Relaxed structures from a DFT study of O on Se's site in Bi2Se3 (R-3m)

They can include metastable forms and reference structures, such as a clean host or a free molecule. Learned potentials proposed many of the starting structures, and made any amorphous part.

A periodic cell (Bi20OSe29), relaxed in r2SCAN+rVV10:
50
Lattice="-10.3616 3.5894 0 -4.1447 -4.7858 -9.76 -6.217 -5.9823 9.76" pbc="T T T"
Bi -12.467 -2.376 -7.862
Bi -8.295 -2.359 -7.861
Se -6.178 -3.589 -6.374
Se -12.478 0.017 -6.372
Se -14.501 -3.562 -6.259
Se -10.487 -3.48 -6.339
Se -12.454 -4.763 -3.508
Se -8.328 -4.747 -3.529
Se -14.492 -1.187 -3.508
Se -6.197 -1.192 -3.48
Se -16.712 -4.836 -3.437
Se -10.345 -1.058 -3.407
Bi -14.564 -6.007 -2.003
Bi -6.227 -6.02 -2.003
Bi -10.38 -5.923 -1.978
Bi -12.468 -2.38 -1.903
Bi -8.251 -2.379 -1.895
Bi -4.133 -2.397 -1.924
Bi -10.347 1.217 -1.875
Bi -18.872 -6.011 -1.704
O -10.358 -10.095 -0.285
Se -16.56 -7.158 0.009
Se -12.483 -7.113 -0.012
Se -8.253 -7.098 -0.018
Se -10.358 -3.57 0.004
Se -6.207 -3.566 0.015
Se -14.517 -3.55 -0.02
Se -8.244 -0.055 0.036
Se -12.457 -0.05 0.02
Se -4.161 0.001 0.026
Bi -10.367 -8.548 1.563
Bi -16.568 -4.771 1.94
Bi -14.473 -1.243 1.927
Bi -6.236 -1.222 1.891
Bi -2.065 -1.201 1.921
Bi -12.387 -4.811 1.958
Bi -8.31 -4.819 1.969
Bi -10.344 -1.211 1.961
Se -10.36 -6.145 3.366
Se -14.493 -5.962 3.49
Se -6.215 -5.973 3.51
Se -12.41 -2.393 3.52
Se -8.279 -2.387 3.514
Se -4.024 -2.324 3.453
Se -10.265 -3.655 6.346
Se -6.222 -3.587 6.299
Se -8.222 -7.17 6.351
Se -14.545 -3.57 6.351
Bi -12.384 -4.768 7.825
Bi -8.074 -4.823 8.062

A periodic cell (Bi20OSe29, charge +2), relaxed in r2SCAN+rVV10 with forces of up to 0.12 eV/Å left:
50
Lattice="-10.3616 3.5894 0 -4.1447 -4.7858 -9.76 -6.217 -5.9823 9.76" pbc="T T T"
Bi -12.46 -2.396 -7.752
Bi -8.247 -2.395 -7.815
Se -10.485 -3.522 -6.278
Se -14.492 -3.61 -6.189
Se -6.237 -3.567 -6.213
Se -12.416 0.019 -6.227
Se -16.427 -4.757 -3.553
Se -12.356 -4.781 -3.455
Se -8.331 -4.789 -3.464
Se -14.496 -1.22 -3.464
Se -6.22 -1.257 -3.444
Se -10.355 -1.022 -3.38
Bi -14.425 -5.98 -1.969
Bi -6.218 -5.986 -1.963
Bi -10.381 1.309 -1.959
Bi -18.362 -6.038 -1.931
Bi -10.338 -5.983 -1.859
Bi -4.162 -2.453 -1.909
Bi -8.293 -2.387 -1.86
Bi -12.434 -2.374 -1.849
Se -16.566 -7.191 -0.009
Se -12.463 -7.235 0.023
Se -8.26 -7.229 0.012
Se -14.491 -3.592 0.006
Se -10.36 -3.589 0.047
Se -6.247 -3.601 0.045
Se -4.139 -0.039 0.036
Se -12.402 -0.001 0.07
Se -8.291 -0.018 0.054
Bi -10.343 -8.394 1.945
Bi -12.466 -4.822 1.915
Bi -8.243 -4.841 1.933
Bi -14.478 -1.254 1.931
Bi -6.304 -1.237 1.932
Bi -16.577 -4.8 1.963
Bi -10.37 -1.239 1.967
Bi -2.11 -1.252 2.105
Se -10.371 -6.124 3.454
Se -14.496 -6.007 3.494
Se -6.191 -5.993 3.512
Se -8.248 -2.454 3.544
Se -12.436 -2.434 3.495
Se -4.127 -2.391 3.542
Se -10.492 -3.602 6.231
Se -8.362 -7.228 6.264
Se -14.471 -3.632 6.256
Se -6.234 -3.748 6.467
Bi -12.483 -4.845 7.848
Bi -8.568 -4.863 7.863
O -6.208 -4.842 8.01

A periodic cell (Bi20OSe29, charge -2), relaxed in r2SCAN+rVV10:
50
Lattice="-10.3616 3.5894 0 -4.1447 -4.7858 -9.76 -6.217 -5.9823 9.76" pbc="T T T"
O -14.51 -1.181 -8.619
Bi -12.638 -2.28 -7.874
Bi -8.356 -2.412 -7.85
Se -10.37 -3.574 -6.305
Se -14.521 -3.64 -6.226
Se -6.285 -3.555 -6.224
Se -12.374 0.033 -6.226
Se -12.42 -4.794 -3.461
Se -8.281 -4.803 -3.451
Se -14.511 -1.217 -3.47
Se -6.226 -1.178 -3.467
Se -16.601 -4.846 -3.422
Se -10.364 -1.192 -3.429
Bi -18.911 -6.141 -1.945
Bi -14.523 -6.008 -1.929
Bi -10.374 -5.986 -1.92
Bi -6.233 -6.049 -1.909
Bi -12.402 -2.353 -1.932
Bi -4.161 -2.402 -1.911
Bi -8.319 -2.346 -1.923
Bi -10.359 1.546 -1.926
Se -16.649 -7.168 -0.007
Se -12.386 -7.246 -0.016
Se -8.302 -7.247 -0.014
Se -14.499 -3.6 0.015
Se -10.357 -3.613 -0.015
Se -6.187 -3.585 -0.021
Se -4.117 0.011 -0.036
Se -12.407 0.058 -0.026
Se -8.353 0.061 -0.016
Bi -10.371 -8.599 1.907
Bi -16.56 -4.779 1.899
Bi -12.4 -4.843 1.916
Bi -8.307 -4.836 1.921
Bi -10.342 -1.19 1.903
Bi -6.182 -1.16 1.924
Bi -14.471 -1.133 1.907
Bi -1.876 -1.067 1.9
Se -6.199 -5.965 3.447
Se -12.413 -2.401 3.447
Se -8.287 -2.388 3.44
Se -14.494 -5.99 3.464
Se -10.343 -5.976 3.468
Se -4.134 -2.357 3.453
Se -8.324 -7.174 6.181
Se -14.494 -3.605 6.174
Se -6.23 -3.585 6.178
Se -10.344 -3.621 6.347
Bi -8.022 -4.939 7.839
Bi -12.39 -4.757 7.849

A periodic cell (Bi20OSe29, charge +1, atomic moments summing to 0.5 μB), relaxed in r2SCAN+rVV10 with forces of up to 0.14 eV/Å left:
50
Lattice="-10.3616 3.5894 0 -4.1447 -4.7858 -9.76 -6.217 -5.9823 9.76" pbc="T T T"
Bi -12.566 -2.351 -7.823
Bi -8.262 -2.416 -7.795
Se -10.464 -3.524 -6.328
Se -14.479 -3.597 -6.192
Se -6.204 -3.582 -6.211
Se -12.421 0.006 -6.234
Se -16.438 -4.766 -3.541
Se -12.349 -4.78 -3.464
Se -8.322 -4.788 -3.472
Se -14.491 -1.217 -3.466
Se -6.228 -1.251 -3.447
Se -10.365 -1.014 -3.357
Bi -14.425 -5.978 -1.96
Bi -18.375 -6.045 -1.896
Bi -10.336 -5.99 -1.87
Bi -6.217 -5.987 -1.947
Bi -4.171 -2.455 -1.903
Bi -12.434 -2.372 -1.856
Bi -8.298 -2.385 -1.861
Bi -10.384 1.327 -1.877
Se -16.543 -7.199 0.004
Se -12.444 -7.224 0.017
Se -8.25 -7.229 0.007
Se -14.499 -3.602 0.005
Se -6.25 -3.605 0.032
Se -4.159 -0.049 0.046
Se -10.366 -3.584 0.051
Se -12.422 -0.014 0.066
Se -8.316 -0.016 0.051
Bi -10.349 -8.511 1.901
Bi -8.266 -4.856 1.942
Bi -12.454 -4.839 1.93
Bi -14.488 -1.219 1.944
Bi -16.57 -4.8 1.965
Bi -10.369 -1.247 1.975
Bi -6.283 -1.228 1.971
Bi -1.962 -1.186 2.006
Se -10.366 -6.14 3.421
Se -14.5 -6.015 3.51
Se -6.206 -5.997 3.519
Se -8.276 -2.462 3.547
Se -12.448 -2.427 3.501
Se -4.108 -2.364 3.476
Se -8.355 -7.22 6.295
Se -14.494 -3.625 6.287
Se -10.485 -3.617 6.262
Se -6.226 -3.723 6.436
Bi -8.552 -4.874 7.912
Bi -12.487 -4.843 7.859
O -6.207 -4.806 7.984

A periodic cell (Bi20OSe29), relaxed in r2SCAN+rVV10:
50
Lattice="-10.3616 3.5894 0 -4.1447 -4.7858 -9.76 -6.217 -5.9823 9.76" pbc="T T T"
Bi -12.423 -2.397 -7.863
Bi -8.269 -2.396 -7.872
Se -10.33 -3.561 -6.295
Se -6.151 -3.56 -6.287
Se -14.491 -3.549 -6.278
Se -12.47 -0.01 -6.285
Se -16.538 -4.755 -3.5
Se -12.467 -4.755 -3.502
Se -8.26 -4.767 -3.509
Se -6.224 -1.263 -3.501
Se -10.433 -1.182 -3.507
O -14.508 -1.188 -2.577
Bi -14.499 -5.998 -1.976
Bi -18.623 -5.949 -1.975
Bi -10.364 -5.949 -1.983
Bi -8.347 -2.373 -1.986
Bi -10.349 1.209 -1.971
Bi -6.077 -5.876 -1.935
Bi -4.153 -2.575 -1.931
Bi -12.607 -2.292 -1.929
Se -8.199 -7.113 -0.084
Se -10.46 -3.542 -0.053
Se -4.142 -0.097 -0.06
Se -16.564 -7.199 -0.02
Se -12.414 -7.188 -0.043
Se -14.527 -3.62 0.006
Se -6.258 -3.566 0.002
Se -12.416 0.017 0.017
Se -8.282 -0.004 -0.004
Bi -10.348 -8.376 1.884
Bi -16.601 -4.807 1.912
Bi -12.422 -4.798 1.906
Bi -8.297 -4.777 1.907
Bi -14.506 -1.186 1.936
Bi -10.349 -1.189 1.934
Bi -6.206 -1.182 1.923
Bi -2.048 -1.183 1.914
Se -14.514 -6.01 3.446
Se -10.356 -5.982 3.461
Se -6.242 -5.97 3.458
Se -12.437 -2.395 3.468
Se -8.281 -2.381 3.479
Se -4.117 -2.37 3.477
Se -14.496 -3.598 6.245
Se -10.362 -3.636 6.243
Se -6.215 -3.6 6.248
Se -8.3 -7.246 6.257
Bi -12.428 -4.832 7.793
Bi -8.288 -4.828 7.788
Se -16.549 -2.379 9.731

A periodic cell (Bi20OSe29, charge +2), relaxed in r2SCAN+rVV10 with forces of up to 0.20 eV/Å left:
50
Lattice="-10.3616 3.5894 0 -4.1447 -4.7858 -9.76 -6.217 -5.9823 9.76" pbc="T T T"
Bi -12.433 -2.391 -7.836
Bi -8.299 -2.418 -7.815
Se -6.157 -3.569 -6.377
Se -14.498 -3.558 -6.268
Se -10.26 -3.576 -6.252
Se -12.449 -0.022 -6.222
Se -7.417 -4.469 -3.633
Se -16.56 -4.753 -3.477
Se -12.379 -4.849 -3.462
Se -10.31 -1.268 -3.46
Se -6.24 -1.056 -3.493
O -5.625 -4.383 -3.174
Bi -18.655 -6.022 -1.962
Bi -14.532 -5.989 -1.965
Bi -4.34 -2.452 -2.024
Bi -10.445 -6.179 -1.905
Bi -8.202 -2.289 -1.891
Bi -10.401 1.179 -1.926
Bi -12.272 -2.503 -1.846
Bi -6.221 -6.1 -1.69
Se -4.16 -0.218 -0.166
Se -12.306 -7.173 -0.136
Se -10.425 -3.566 -0.119
Se -8.256 -7.18 0.032
Se -16.555 -7.128 0.019
Se -12.446 -0.037 -0.012
Se -8.282 0.039 0.025
Se -14.463 -3.635 0.05
Se -6.232 -3.592 0.08
Bi -10.298 -8.405 1.928
Bi -10.36 -1.156 1.942
Bi -2.053 -1.246 1.87
Bi -16.577 -4.821 1.984
Bi -12.395 -4.795 1.992
Bi -8.23 -4.805 2.049
Bi -14.475 -1.187 1.957
Bi -6.205 -1.235 1.955
Se -14.472 -6.048 3.489
Se -10.346 -6.006 3.509
Se -6.201 -5.974 3.539
Se -12.412 -2.402 3.504
Se -8.28 -2.367 3.508
Se -4.1 -2.369 3.498
Se -8.345 -7.275 6.245
Se -6.235 -3.669 6.236
Se -10.373 -3.606 6.245
Se -14.531 -3.607 6.255
Bi -8.341 -4.9 7.742
Bi -12.453 -4.697 7.837
Se -16.533 -2.407 9.747

A periodic cell (Bi20OSe29, charge +4), relaxed in r2SCAN+rVV10 with forces of up to 0.25 eV/Å left:
50
Lattice="-10.3616 3.5894 0 -4.1447 -4.7858 -9.76 -6.217 -5.9823 9.76" pbc="T T T"
Se -14.495 -1.205 -9.743
Bi -12.472 -2.385 -7.839
Bi -8.431 -2.361 -7.82
Se -14.481 -3.62 -6.28
Se -6.244 -3.746 -6.188
Se -10.325 -3.551 -6.247
Se -12.442 -0.039 -6.23
Se -7.075 -4.342 -4.059
Se -12.384 -4.863 -3.5
Se -10.282 -1.207 -3.489
Se -6.165 -1.006 -3.49
Se -16.577 -4.741 -3.444
O -5.577 -4.489 -3.074
Bi -18.732 -6.042 -1.965
Bi -14.524 -6.017 -2.007
Bi -8.167 -2.203 -1.969
Bi -10.477 -6.151 -1.928
Bi -12.233 -2.479 -1.929
Bi -4.253 -2.365 -1.919
Bi -10.406 1.216 -1.926
Bi -6.237 -6.187 -1.614
Se -10.442 -3.557 -0.176
Se -12.299 -7.16 -0.146
Se -14.558 -3.564 -0.066
Se -4.154 -0.176 -0.107
Se -8.276 -0.082 -0.081
Se -12.448 -0.045 -0.018
Se -16.491 -7.145 0.097
Se -6.255 -3.607 0.104
Se -8.398 -7.258 0.152
Bi -2.073 -1.384 1.882
Bi -10.356 -1.225 1.933
Bi -10.238 -8.332 1.973
Bi -16.558 -4.792 2.021
Bi -12.374 -4.792 2
Bi -6.205 -1.252 1.961
Bi -14.503 -1.186 1.978
Bi -8.204 -4.749 2.054
Se -14.478 -6.014 3.508
Se -10.371 -5.965 3.523
Se -12.411 -2.416 3.502
Se -8.274 -2.365 3.535
Se -4.129 -2.415 3.524
Se -6.217 -5.959 3.565
Se -6.243 -3.692 6.24
Se -10.356 -3.606 6.218
Se -8.36 -7.264 6.256
Se -14.536 -3.598 6.252
Bi -8.35 -4.883 7.764
Bi -12.429 -4.67 7.817

A periodic cell (Bi20OSe29, charge +1, atomic moments summing to 0.6 μB), relaxed in r2SCAN+rVV10 with forces of up to 0.18 eV/Å left:
50
Lattice="-10.3616 3.5894 0 -4.1447 -4.7858 -9.76 -6.217 -5.9823 9.76" pbc="T T T"
Bi -8.291 -2.459 -7.874
Bi -12.429 -2.398 -7.835
Se -6.168 -3.576 -6.368
Se -14.481 -3.559 -6.265
Se -10.257 -3.585 -6.275
Se -12.433 -0.024 -6.216
Se -7.485 -4.508 -3.621
Se -16.553 -4.766 -3.468
Se -12.407 -4.805 -3.459
Se -10.328 -1.252 -3.472
Se -6.214 -1.114 -3.47
O -5.663 -4.413 -3.199
Bi -4.287 -2.615 -2.087
Bi -18.661 -6.02 -1.96
Bi -14.518 -5.993 -1.962
Bi -10.446 -6.095 -1.887
Bi -12.43 -2.366 -1.935
Bi -8.234 -2.321 -1.887
Bi -10.393 1.176 -1.936
Bi -6.181 -6.109 -1.692
Se -12.289 -7.137 -0.109
Se -10.417 -3.56 -0.077
Se -4.142 -0.154 -0.104
Se -8.264 -7.201 0.039
Se -16.554 -7.134 0.013
Se -12.441 -0.023 -0.003
Se -8.273 0.035 0.019
Se -14.453 -3.625 0.059
Se -6.198 -3.605 0.066
Bi -10.286 -8.4 1.934
Bi -10.36 -1.176 1.927
Bi -6.198 -1.235 1.937
Bi -2.05 -1.235 1.894
Bi -16.558 -4.819 1.999
Bi -12.39 -4.794 1.993
Bi -8.277 -4.776 1.977
Bi -14.489 -1.194 1.978
Se -14.459 -6.054 3.478
Se -10.332 -6.002 3.51
Se -6.212 -5.959 3.523
Se -12.391 -2.393 3.516
Se -8.275 -2.367 3.497
Se -4.111 -2.361 3.508
Se -8.339 -7.259 6.262
Se -14.521 -3.619 6.261
Se -10.36 -3.61 6.255
Se -6.234 -3.633 6.269
Bi -8.335 -4.89 7.774
Bi -12.433 -4.748 7.845
Se -16.537 -2.405 9.756

A periodic cell (Bi20OSe29, charge +3, atomic moments summing to 0.7 μB), relaxed in r2SCAN+rVV10 with forces of up to 0.28 eV/Å left:
50
Lattice="-10.3616 3.5894 0 -4.1447 -4.7858 -9.76 -6.217 -5.9823 9.76" pbc="T T T"
Bi -12.455 -2.404 -7.849
Bi -8.361 -2.399 -7.807
Se -14.493 -3.589 -6.277
Se -6.209 -3.623 -6.293
Se -10.292 -3.572 -6.24
Se -12.462 -0.05 -6.232
Se -7.157 -4.4 -3.809
Se -12.38 -4.855 -3.485
Se -16.568 -4.75 -3.454
Se -10.295 -1.241 -3.49
Se -6.19 -1.03 -3.491
O -5.492 -4.406 -3.087
Bi -18.693 -6.032 -1.956
Bi -14.529 -6.005 -1.983
Bi -4.283 -2.405 -1.959
Bi -8.173 -2.259 -1.959
Bi -10.466 -6.172 -1.913
Bi -12.259 -2.493 -1.904
Bi -10.396 1.191 -1.933
Bi -6.24 -6.156 -1.643
Se -10.435 -3.554 -0.157
Se -12.306 -7.171 -0.137
Se -4.157 -0.174 -0.12
Se -16.529 -7.134 0.048
Se -14.524 -3.597 -0.005
Se -12.45 -0.03 -0.006
Se -8.277 -0.03 -0.032
Se -10.329 3.578 -0.001
Se -8.329 -7.224 0.076
Se -6.259 -3.601 0.094
Bi -2.07 -1.302 1.88
Bi -10.362 -1.189 1.933
Bi -10.305 -8.39 1.973
Bi -16.59 -4.809 1.997
Bi -12.397 -4.791 1.99
Bi -8.226 -4.781 2.045
Bi -14.496 -1.181 1.97
Bi -6.21 -1.241 1.957
Se -14.483 -6.021 3.491
Se -10.379 -5.99 3.514
Se -6.222 -5.966 3.547
Se -12.419 -2.406 3.5
Se -8.283 -2.37 3.515
Se -4.114 -2.382 3.514
Se -8.351 -7.276 6.245
Se -6.241 -3.679 6.238
Se -10.364 -3.606 6.232
Se -14.533 -3.605 6.251
Bi -8.344 -4.894 7.75
Bi -12.442 -4.685 7.829

A periodic cell (Bi38OSe56), relaxed in r2SCAN+rVV10:
95
Lattice="-4.1447 9.5717 -9.76 -14.5063 3.5894 0 -4.1447 11.9646 9.76" pbc="T T T"
Bi -16.58 11.955 -7.853
Bi -12.436 11.949 -7.847
Bi -8.29 11.964 -7.817
Se -4.134 7.215 -6.268
Se -14.515 10.735 -6.297
Se -10.366 10.772 -6.272
Se -6.185 10.763 -6.267
Se -12.471 14.347 -6.278
Se -16.573 14.35 -6.294
Se -8.308 14.354 -6.256
Se -10.343 6.001 -3.5
Se -6.173 6.029 -3.486
Se -16.629 9.618 -3.481
Se -12.444 9.587 -3.495
Se -8.239 9.597 -3.487
Se -6.215 13.102 -3.485
Se -14.578 13.172 -3.483
Se -10.391 13.165 -3.49
Se -16.602 16.682 -3.485
Se -12.443 16.749 -3.491
Se -8.296 16.733 -3.483
O -4.154 9.573 -2.57
Bi -8.258 4.82 -1.953
Bi -14.536 8.415 -1.951
Bi -10.335 8.402 -1.953
Bi -8.311 11.973 -1.953
Bi -12.427 4.803 -1.95
Bi -4.147 4.783 -1.948
Bi -6.067 8.473 -1.902
Bi -12.491 11.979 -1.943
Bi -16.757 12.063 -1.899
Bi -18.663 15.365 -1.903
Bi -6.212 15.507 -1.944
Bi -14.513 15.553 -1.946
Bi -10.37 15.554 -1.926
Bi -16.594 19.09 -1.946
Bi -12.439 19.143 -1.925
Bi -8.286 19.134 -1.936
Se -10.344 3.598 -0.028
Se -6.221 3.581 0.014
Se -2.07 3.592 0.005
Se -12.435 7.199 -0.034
Se -8.228 7.227 -0.045
Se -4.162 7.157 0.042
Se -14.605 10.818 -0.035
Se -10.394 10.78 -0.004
Se -6.253 10.783 0.038
Se -16.578 14.367 0.046
Se -12.446 14.355 0.014
Se -8.299 14.372 0.02
Se -18.658 17.844 -0.038
Se -14.516 17.944 0.013
Se -10.362 17.947 0.009
Se -20.724 21.511 -0.012
Se -16.584 21.51 -0.014
Se -12.434 21.539 0.002
Bi -14.509 5.981 1.912
Bi -10.375 5.979 1.904
Bi -6.242 5.97 1.95
Bi -12.461 9.577 1.905
Bi -8.322 9.576 1.94
Bi -10.376 13.168 1.932
Bi -12.439 16.751 1.94
Bi -8.298 16.752 1.942
Bi -18.657 20.324 1.912
Bi -14.504 20.336 1.93
Bi -10.356 20.343 1.929
Bi -16.588 9.563 1.953
Bi -4.165 9.571 1.979
Bi -14.512 13.159 1.955
Bi -6.233 13.17 1.954
Bi -16.584 16.757 1.957
Se -14.509 8.367 3.487
Se -10.41 8.374 3.469
Se -6.254 8.372 3.506
Se -16.59 11.962 3.513
Se -12.44 11.953 3.493
Se -8.31 11.966 3.499
Se -18.665 15.562 3.515
Se -14.507 15.559 3.507
Se -10.366 15.559 3.5
Se -6.218 15.564 3.497
Se -16.585 19.155 3.493
Se -12.424 19.153 3.492
Se -14.511 10.743 6.269
Se -10.369 10.753 6.277
Se -6.223 10.763 6.278
Se -16.582 14.354 6.268
Se -12.43 14.36 6.27
Se -8.29 14.351 6.268
Se -18.659 17.962 6.269
Bi -14.503 13.155 7.817
Bi -10.366 13.154 7.824
Bi -6.212 13.166 7.826
Se -18.638 15.558 9.744

A periodic cell (Bi20OSe29), relaxed in HSE06:
50
Lattice="-10.3616 3.5894 0 -4.1447 -4.7858 -9.76 -6.217 -5.9823 9.76" pbc="T T T"
Bi -12.422 -2.396 -7.879
Bi -8.274 -2.395 -7.892
Se -6.156 -3.559 -6.352
Se -14.491 -3.568 -6.341
Se -10.33 -3.563 -6.342
Se -12.445 0.004 -6.34
Se -16.535 -4.757 -3.458
Se -8.264 -4.764 -3.457
Se -6.23 -1.26 -3.456
Se -10.441 -1.183 -3.456
Se -12.475 -4.756 -3.449
O -14.512 -1.185 -2.541
Bi -14.504 -5.992 -1.958
Bi -18.618 -5.943 -1.958
Bi -10.367 -5.937 -1.963
Bi -8.351 -2.37 -1.973
Bi -10.35 1.211 -1.96
Bi -6.073 -5.875 -1.909
Bi -4.156 -2.579 -1.91
Bi -12.62 -2.288 -1.901
Se -8.199 -7.112 -0.086
Se -10.463 -3.537 -0.055
Se -4.141 -0.102 -0.062
Se -16.562 -7.199 -0.017
Se -12.413 -7.188 -0.044
Se -14.526 -3.622 0.009
Se -6.259 -3.569 0.005
Se -12.415 0.014 0.021
Se -8.285 -0.004 -0.002
Bi -10.345 -8.379 1.873
Bi -16.59 -4.806 1.889
Bi -12.417 -4.798 1.887
Bi -8.302 -4.782 1.888
Bi -14.505 -1.194 1.924
Bi -10.342 -1.205 1.915
Bi -6.202 -1.177 1.902
Bi -2.046 -1.183 1.901
Se -14.513 -6.015 3.402
Se -10.356 -5.977 3.416
Se -6.252 -5.97 3.408
Se -12.436 -2.395 3.422
Se -8.273 -2.385 3.428
Se -4.117 -2.375 3.43
Se -8.295 -7.247 6.299
Se -14.491 -3.594 6.302
Se -10.364 -3.63 6.293
Se -6.213 -3.591 6.309
Bi -12.426 -4.835 7.811
Bi -8.294 -4.83 7.803
Se -16.551 -2.377 9.731

A periodic cell (Bi20OSe29, charge +2), relaxed in HSE06 with forces of up to 0.31 eV/Å left:
50
Lattice="-10.3616 3.5894 0 -4.1447 -4.7858 -9.76 -6.217 -5.9823 9.76" pbc="T T T"
Bi -12.435 -2.388 -7.856
Bi -8.302 -2.416 -7.822
Se -6.169 -3.571 -6.398
Se -14.488 -3.567 -6.314
Se -10.255 -3.566 -6.308
Se -12.437 -0.014 -6.273
Se -7.397 -4.452 -3.595
Se -6.249 -1.049 -3.46
Se -12.394 -4.855 -3.427
Se -16.558 -4.765 -3.435
Se -10.311 -1.265 -3.43
O -5.624 -4.367 -3.138
Bi -4.35 -2.416 -1.998
Bi -10.473 -6.192 -1.892
Bi -18.659 -6.019 -1.946
Bi -14.54 -5.992 -1.948
Bi -8.207 -2.285 -1.886
Bi -10.406 1.178 -1.908
Bi -12.244 -2.517 -1.825
Bi -6.222 -6.098 -1.679
Se -4.157 -0.227 -0.163
Se -12.297 -7.161 -0.132
Se -10.431 -3.561 -0.118
Se -8.253 -7.18 0.025
Se -16.561 -7.127 0.015
Se -14.469 -3.627 0.043
Se -12.442 -0.038 -0.005
Se -8.286 0.033 0.028
Se -6.223 -3.588 0.077
Bi -10.305 -8.41 1.926
Bi -2.045 -1.253 1.864
Bi -14.47 -1.189 1.942
Bi -10.359 -1.157 1.93
Bi -6.2 -1.246 1.942
Bi -16.577 -4.824 1.958
Bi -12.4 -4.79 1.977
Bi -8.221 -4.809 2.035
Se -14.471 -6.056 3.448
Se -10.339 -5.996 3.471
Se -6.211 -5.969 3.498
Se -12.411 -2.409 3.469
Se -8.269 -2.374 3.473
Se -4.094 -2.376 3.456
Se -8.34 -7.267 6.277
Se -6.245 -3.68 6.269
Se -14.536 -3.605 6.3
Se -10.376 -3.615 6.291
Bi -8.342 -4.903 7.759
Bi -12.458 -4.699 7.856
Se -16.527 -2.414 9.751

A periodic cell (Bi20OSe29, charge +4), relaxed in HSE06 with forces of up to 0.27 eV/Å left:
50
Lattice="-10.3616 3.5894 0 -4.1447 -4.7858 -9.76 -6.217 -5.9823 9.76" pbc="T T T"
Se -14.488 -1.216 -9.737
Bi -12.476 -2.368 -7.848
Bi -8.447 -2.355 -7.815
Se -14.472 -3.625 -6.32
Se -10.329 -3.546 -6.297
Se -12.427 -0.029 -6.269
Se -6.258 -3.766 -6.162
Se -7.061 -4.343 -4.062
Se -12.395 -4.866 -3.469
Se -10.282 -1.201 -3.465
Se -6.175 -1.004 -3.463
Se -16.574 -4.751 -3.401
O -5.596 -4.501 -3.065
Bi -14.524 -6.016 -1.992
Bi -8.175 -2.175 -1.956
Bi -10.508 -6.165 -1.917
Bi -18.738 -6.043 -1.947
Bi -12.206 -2.486 -1.913
Bi -4.252 -2.331 -1.903
Bi -10.411 1.221 -1.911
Bi -6.241 -6.191 -1.61
Se -10.448 -3.55 -0.173
Se -12.287 -7.149 -0.146
Se -14.577 -3.54 -0.089
Se -4.151 -0.191 -0.117
Se -8.274 -0.094 -0.085
Se -12.445 -0.038 -0.005
Se -16.481 -7.151 0.104
Se -6.245 -3.605 0.107
Se -8.409 -7.269 0.166
Bi -2.067 -1.387 1.885
Bi -6.19 -1.27 1.949
Bi -10.361 -1.225 1.927
Bi -10.226 -8.325 1.965
Bi -16.565 -4.793 1.997
Bi -12.369 -4.796 1.987
Bi -8.189 -4.748 2.042
Bi -14.504 -1.186 1.963
Se -14.486 -6.018 3.468
Se -10.373 -5.953 3.493
Se -6.226 -5.955 3.53
Se -12.408 -2.43 3.464
Se -8.263 -2.366 3.502
Se -4.116 -2.43 3.491
Se -8.356 -7.249 6.282
Se -6.246 -3.704 6.268
Se -14.544 -3.594 6.293
Se -10.349 -3.61 6.258
Bi -8.345 -4.881 7.78
Bi -12.428 -4.673 7.825

A periodic cell (Bi20OSe29, charge +1, net moment 1 μB), relaxed in HSE06 with forces of up to 0.31 eV/Å left:
50
Lattice="-10.3616 3.5894 0 -4.1447 -4.7858 -9.76 -6.217 -5.9823 9.76" pbc="T T T"
Bi -8.3 -2.462 -7.876
Bi -12.433 -2.395 -7.851
Se -6.174 -3.579 -6.396
Se -14.474 -3.57 -6.319
Se -10.255 -3.58 -6.321
Se -12.422 -0.014 -6.268
Se -7.476 -4.478 -3.584
Se -16.551 -4.778 -3.431
Se -12.427 -4.8 -3.412
Se -10.339 -1.247 -3.428
Se -6.227 -1.11 -3.429
O -5.674 -4.395 -3.167
Bi -4.313 -2.592 -2.057
Bi -10.485 -6.104 -1.855
Bi -18.663 -6.017 -1.94
Bi -14.529 -5.995 -1.946
Bi -12.411 -2.365 -1.904
Bi -8.246 -2.31 -1.866
Bi -10.395 1.179 -1.918
Bi -6.177 -6.109 -1.685
Se -12.289 -7.139 -0.108
Se -10.393 -3.565 -0.057
Se -4.136 -0.16 -0.102
Se -8.255 -7.193 0.025
Se -16.556 -7.139 0.016
Se -14.457 -3.618 0.047
Se -12.44 -0.021 -0.008
Se -8.273 0.032 0.026
Se -10.308 3.572 0
Se -6.191 -3.599 0.062
Bi -10.287 -8.406 1.925
Bi -10.359 -1.189 1.908
Bi -6.186 -1.24 1.923
Bi -2.042 -1.236 1.878
Bi -16.551 -4.818 1.972
Bi -12.383 -4.785 1.967
Bi -8.28 -4.779 1.952
Bi -14.486 -1.2 1.961
Se -14.455 -6.056 3.427
Se -10.331 -5.994 3.466
Se -6.208 -5.96 3.469
Se -12.39 -2.4 3.475
Se -8.267 -2.373 3.451
Se -4.099 -2.37 3.46
Se -8.341 -7.271 6.298
Se -14.516 -3.616 6.314
Se -10.358 -3.619 6.3
Se -6.241 -3.639 6.316
Bi -8.339 -4.903 7.788
Bi -12.429 -4.749 7.871
